DFT results

compound  symmetry  system  functional  volume [Å³/atom]  experiment
alpha-zinc diphosphide  P43212, No. 96  +2% biaxial strain in the (001) plane  PBEsol  20  unstrained ZnP2 (P43212): volume 19.82 Å³/atom (diffraction)